{"formula": "hafnium copper silicide (Hf2CuSi3)", "sg": "#38", "xc": "DFT (r2SCAN)", "volume [Å³/atom]": 16}
{"formula": "CaCdVO3Te", "sg": "#11", "xc": "DFT (r2SCAN)", "volume [Å³/atom]": 20}
{"formula": "potassium chromium hydride (K3CrH7)", "sg": "#42", "xc": "DFT (r2SCAN)", "volume [Å³/atom]": 14}
{"formula": "magnesium tantalum nitride (Mg3Ta2N4)", "sg": "#11", "case": "nonmagnetic calculation", "xc": "DFT (r2SCAN)", "volume [Å³/atom]": 12}
{"formula": "La2GeTe4", "sg": "#11", "xc": "r²SCAN+rVV10", "volume [Å³/atom]": 36}
{"formula": "cobalt silicide (Co3Si5)", "sg": "#12", "xc": "DFT (r2SCAN)", "volume [Å³/atom]": 12}
{"formula": "Fe4Ge3O12", "sg": "#1", "xc": "r²SCAN+U", "volume [Å³/atom]": 11}
{"formula": "sodium gallium hydride (NaGaH4)", "sg": "#63", "xc": "r²SCANh", "volume [Å³/atom]": 13, "observed": "volume = 13.32 Å³/atom (diffraction)"}
{"formula": "sodium ruthenium tantalum oxide (Na2RuTaO6)", "sg": "#14", "xc": "DFT (r2SCAN)", "volume [Å³/atom]": 11}
{"formula": "scandium iridium oxide (Sc2IrO5)", "sg": "#1", "xc": "DFT (r2SCAN)", "volume [Å³/atom]": 11}
{"formula": "Fe8AsS7", "sg": "P4mm", "xc": "DFT (r2SCAN)", "volume [Å³/atom]": 20}
{"formula": "barium manganese zinc germanide (Ba2Mn3ZnGe4)", "sg": "#129", "xc": "DFT (r2SCAN)", "volume [Å³/atom]": 22}
{"formula": "yttrium iron rhodium silicide (Y3Fe4Rh2Si6)", "sg": "#139", "xc": "DFT (r2SCAN)", "volume [Å³/atom]": 16}
{"formula": "molybdenum nickel phosphide (MoNiP)", "sg": "#189", "xc": "DFT (r2SCAN)", "volume [Å³/atom]": 12, "observed": "volume = 12.24 Å³/atom (diffraction)"}
{"formula": "Y-Sn compound YSn2", "sg": "#63", "xc": "DFT (r2SCAN)", "volume [Å³/atom]": 26}
{"formula": "IrPtSnSiSb", "sg": "#4", "xc": "r²SCAN+rVV10", "volume [Å³/atom]": 19}